First-principles data

Task: estimate the r2SCAN meta-GGA result for MgTi2N3 [P-3m1].
Answer: theoretical band gap 0.0 eV

Q: What does HSE06 hybrid DFT give for Tl₂Ge₇S₈ [No. 14]?
A: The theoretical band gap is 1.1 eV.

Q: What does HSE06 hybrid DFT give for CeAg₂LiF₆ [No. 225]?
A: The theoretical band gap is 0.0 eV.

Measurements on InP (F-43m) find a band gap of 1.35 eV (300 K).
Task: estimate the HSE06 with spin-orbit coupling result for indium phosphide (InP) [No. 136].
Answer: theoretical band gap 1.5 eV

Task: estimate the HSE06 hybrid DFT result for Ti₄GaGe₂SbO₁₆ [No. 51].
Answer: theoretical band gap 1.4 eV

Task: estimate the DFT (PBEsol) result for KPtGa6 [P4/mmm].
Answer: theoretical band gap 0.0 eV

As measured, Li3VO4 (Pmn21) has an optical gap of 3.87 eV (single crystal, UV-visible transmission edge).
Task: estimate the evGW0 result for lithium orthovanadate (Li₃VO₄) [No. 31].
Answer: theoretical band gap 7.7 eV

In the lab, ZnIn2Se4 (phase not stated) shows a band gap of 1.82 eV (single crystal, photoelectric measurements).
Q: What does r2SCAN+rVV10 give for zinc indium selenide (ZnIn₂Se₄) [No. 227]?
A: The theoretical band gap is 0.8 eV.

Task: estimate the HSE06 hybrid DFT result for CdHg₈PbTl₂Rb₄S₁₆ [No. 1].
Answer: theoretical band gap 2.4 eV

Task: estimate the HSE06 hybrid DFT result for BiO(HCO₃) [No. 12].
Answer: theoretical band gap 4.5 eV

Task: estimate the r2SCAN meta-GGA result for Y2ScPd3 [Cmcm].
Answer: theoretical band gap 0.0 eV

Task: estimate the HSE06 hybrid DFT result for cubic perovskite PaRbO₃.
Answer: theoretical band gap 5.0 eV

Task: estimate the HSE06 hybrid DFT result for Bi16GeSi11O47(O2) [P1].
Answer: theoretical band gap 5.1 eV

Task: estimate the r2SCAN meta-GGA result for ZrGeAs [No. 129].
Answer: theoretical band gap 0.0 eV

Task: estimate the DD-r2SCANH with spin-orbit coupling result for BiAlAsO₆B [No. 4].
Answer: theoretical band gap 5.4 eV

As measured, CdSiAs2 (I-42d) has a band gap of 1.6 eV.
Q: What does an optimally tuned hybrid with spin-orbit coupling give for chalcopyrite CdSiAs2 [I-42d]?
A: The theoretical band gap is 1.7 eV.